First-principles data

Sb2Te3 [R-3m]
functional: SevenNet-l3i5+D3(BJ) (machine-learned potential)
volume: 31.4 Å³/atom
measured: volume = 31.24 Å³/atom (diffraction)

MgSnO2 [P4/nmm]
functional: LDA
volume: 13.9 Å³/atom

CoNi4Si10 [R-3m], +2% uniaxial strain along [0001]
functional: r2SCAN+rVV10
volume: 12.9 Å³/atom

pyrophanite (MnTiO3) [R-3]
functional: SevenNet-l3i5 (machine-learned potential)
volume: 11.3 Å³/atom
measured: volume = 10.89 Å³/atom (diffraction)

PtWSe4 [P2/m]
functional: optB88-vdW
volume: 22.7 Å³/atom

GeWS2Se2 [Cm]
functional: rVV10
volume: 22.6 Å³/atom

Co4GeSi3 [R3]
functional: PET-OMat-S (machine-learned potential)
volume: 11.3 Å³/atom

BaTiO3 [Amm2]
functional: PET-OMat-S (machine-learned potential)
volume: 13.6 Å³/atom
measured: volume = 12.87 Å³/atom (diffraction)

InS [C2/m]
functional: PET-OMat-S+D3(BJ) (machine-learned potential)
volume: 22.4 Å³/atom
measured: InS (Pnnm): volume = 23.29 Å³/atom (diffraction)

TaNbVC2 [R3m], +0.75% uniaxial strain along [0001]
functional: GGA-PBE
volume: 12.1 Å³/atom

LaTiO2S [P4/mmm]
functional: PET-OMat-S (machine-learned potential)
volume: 15.4 Å³/atom

MnFePtCo [P4mm], -1.2% biaxial strain in the (100) plane
functional: GGA-PBEsol
remark: doubtful
volume: 12.3 Å³/atom

ZnP2O6 [Cc], -1% uniaxial strain along [010]
functional: GGA-PBEsol
volume: 13.4 Å³/atom
measured: unstrained ZnP2O6 (Cc): volume = 13.17 Å³/atom (293 K, diffraction)

NaYBi6 [P4/mmm], at 4.5 GPa
functional: GGA-PBEsol
volume: 27.0 Å³/atom

In [R-3m]
functional: LDA
volume: 24.8 Å³/atom
measured: In (I4/mmm): volume = 25.49 Å³/atom (diffraction)

Sc3InGaN5 [R3m]
functional: SevenNet-l3i5 (machine-learned potential)
volume: 11.5 Å³/atom

CoPd3 [P-6m2], at 2 GPa
functional: PET-OMat-S (machine-learned potential)
volume: 14.2 Å³/atom

NbSiC2 [P-4m2], Pm order with 67% unlike pairs
functional: GGA-PBE
volume: 12.5 Å³/atom

CaSrTi2O6 [Pmm2]
functional: GGA-PBEsol
volume: 11.7 Å³/atom

Pd2Si3 [P-3m1]
functional: SevenNet-l3i5 (machine-learned potential)
remark: doubtful: it relaxed to a cell whose proportions differ from the given one's by over 8%
volume: 15.9 Å³/atom

spinel ZnIn2O4
functional: SevenNet-0 (machine-learned potential)
volume: 13.3 Å³/atom

2H-Ag, -1.5% biaxial strain in the (0001) plane
functional: GGA-PBE
volume: 17.6 Å³/atom
measured: unstrained Ag (P63/mmc): volume = 17.81 Å³/atom (diffraction)

In3PAs2 [P3m1], P3m1 order with 17% unlike pairs
functional: GFN1-xTB (tight binding)
volume: 27.5 Å³/atom

hexagonal Na3Sb
functional: PET-OMat-S (machine-learned potential)
volume: 29.9 Å³/atom
measured: volume = 29.48 Å³/atom (diffraction)

Hf2ZrTiSi4 [Pm], +0.75% biaxial strain in the (100) plane
functional: PET-OMAD-S (machine-learned potential)
volume: 16.5 Å³/atom

Co5PdNi4 [P3m1], -2.25% biaxial strain in the (0001) plane
functional: GGA-PBEsol
volume: 10.6 Å³/atom

TaNbO5 [C2/m], C2/m order with 0% unlike pairs
functional: r²SCAN
volume: 17.4 Å³/atom

Ge7Sn [P3m1]
functional: r²SCAN
volume: 24.3 Å³/atom

wurtzite InSb [P6_3mc]
functional: GGA-PBEsol
volume: 34.4 Å³/atom
measured: InSb (F-43m): volume = 33.98 Å³/atom (diffraction)

NiSBr [Pmmn]
functional: rev-vdW-DF2
volume: 19.9 Å³/atom

GeSi5 [Pmma], at 1.5 GPa
functional: r²SCAN
volume: 20.3 Å³/atom

GeSb2Se4 [I-4m2]
functional: GGA-PBE
volume: 26.7 Å³/atom